DFT results

| crystal | space group | system | functional | remark | result | observed |
|---|---|---|---|---|---|---|
| GaRu₃Sc₄ | R3̄m | - | r2SCAN+rVV10 | - | magnetic moment 0.0 μB/atom | - |
| WSc₆O₁₂ | R3̄ | - | HSE06 | - | lattice thermal conductivity κ_a at room temperature (Boltzmann transport, HSE06 hybrid functional) 5.23 W m⁻¹ K⁻¹; HSE06-BTE κ_l ∥ b at room temperature 5.23 W m⁻¹ K⁻¹; lattice thermal conductivity along the c axis at room temperature (BTE, HSE06) 6.73 W m⁻¹ K⁻¹; mean free path above which phonons carry half of the heat at room temperature (Boltzmann transport, HSE06) 47.7 nm; direction-averaged LTC in the isotopically pure limit at room temperature (phonon BTE at the HSE06 level) 5.74 W m⁻¹ K⁻¹; Γ_4ph/Γ_total of heat-carrying modes (300 K, BTE, HSE06) 6.7 % | - |
| ThZr4 | I4/m | - | the Boltzmann equation for a metal (r2SCAN, scaled by Ziman's formula, with PBEsol's spin-orbit correction) | - | phonon-limited resistivity at 77 K from the Ziman formula (r2SCAN, including any spin-orbit correction) 17.20 μΩ cm | - |
| MnY₂Si₂ | C2/m | - | r²SCAN | - | magnetic moment 0.0 μB/atom | - |
| Cu3MgV4O14 | P1 | - | harmonic phonons (r2SCAN+U, with PBEsol+U's Born charges) | - | softest zone-centre optic mode frequency (r²SCAN+U, negative when imaginary) 56 1/cm; average phonon frequency (r2SCAN+U) 394 1/cm; phonon zero-point energy E_ZP from r2SCAN with a Hubbard U correction 73.3 meV atom⁻¹; upper limit of the r²SCAN+U phonon spectrum 1015 1/cm; one-dimensional root-mean-square displacement of copper at 0 K from r2SCAN+U 0.0442 Å; average Cu force constant from r2SCAN with a Hubbard U correction 190.3 N/m | - |
| In₂AuCa | Cmcm | (010) slab | r²SCAN | - | γ_surf 0.7 J/m^2 | - |
| NiAg₂F₆ | P2₁/c | - | r²SCAN | - | bulk modulus 75 GPa | - |
| Hf₂N (dihafnium nitride) | Pnnm | (110) slab | r²SCAN | - | γ_surf 2.4 J/m^2 | - |
| rock-salt RbBr | Fm-3m | - | strained cells' stresses (r2SCAN) | - | longitudinal modulus used as AMSET input 23 GPa | - |
| CrGaMgO₄ | P4₁22 | - | r2SCAN+U | - | magnetic moment 0.0 μB/atom | - |
| HgMg₃O₄ | Pm3̄m | - | r2SCAN+rVV10 | - | elastic shear modulus 70 GPa; tensile modulus 183 GPa | - |
| Zn₄SeS₃ | R3m | - | r2SCAN+rVV10 | - | magnetic moment 0.0 μB/atom | - |
| AlInCu₂S₄ | I4̄ | - | r2SCAN+rVV10 | - | bulk modulus 84 GPa | - |
| monoclinic copper germanium sulfide | Cc | - | HSE06 | - | lattice thermal conductivity κ_a at room temperature (Boltzmann transport, HSE06 hybrid functional) 4.16 W m⁻¹ K⁻¹; HSE06-BTE κ_l ∥ b at room temperature 3.72 W m⁻¹ K⁻¹; lattice thermal conductivity along the c axis at room temperature (BTE, HSE06) 4.10 W m⁻¹ K⁻¹; mean free path above which phonons carry half of the heat at room temperature (Boltzmann transport, HSE06) 115.9 nm; direction-averaged LTC in the isotopically pure limit at room temperature (phonon BTE at the HSE06 level) 3.91 W m⁻¹ K⁻¹; Γ_4ph/Γ_total of heat-carrying modes (300 K, BTE, HSE06) 12.4 % | thermal conductivity = 1.2 W/(m K) (polycrystal, 298 K) |
| Nb₄SiC₃ MAX phase | - | - | anisotropic Eliashberg theory in PBEsol | - | anisotropic Eliashberg T_c 7.2 K | - |
| UMg3Ir4 | P4/mmm | - | r²SCAN | - | formation energy from the elements -0.5 eV/atom | - |
| Ru₃Re | P6₃/mmc | - | r²SCAN | - | magnetic moment 0.0 μB/atom | - |
| Nb₄Ag₂O₁₁ | Cc | - | r²SCAN | - | V/N 12 A^3/atom | volume = 12.12 Å³/atom (diffraction) |
| NaBrF₄ (sodium tetrafluorobromate) | I4/mcm | (001) slab | r2SCAN+rVV10 | - | γ_surf 0.4 J/m^2 | - |
| BaCaSn | Pnma | - | HSE06 | - | theoretical bandgap 0.6 eV | - |
| In₂Au₄Na | I4/mmm | - | isotropic Eliashberg theory in r2SCAN | - | superconducting critical temperature T_c (isotropic Migdal–Eliashberg, r2SCAN) 1.7 K | - |
| Cd₂GeO₄ (cadmium orthogermanate) | Imma | - | HSE06 | - | formation energy from the elements -1.3 eV/atom | - |
| LiNbO3-type ScFeO₃ | R3c | - | r2SCAN+U | - | elastic shear modulus 85 GPa; tensile modulus 224 GPa | - |
| tetragonal BaO2 | I4/mmm | gap: own, wavelength: 589, thickness: 500 | r2SCAN with independent particles and r2SCANh's gap, where absorption reaches 1 per μm | 1.56 eV above the gap | absorption onset (α = 1 μm⁻¹) 5.06 eV | - |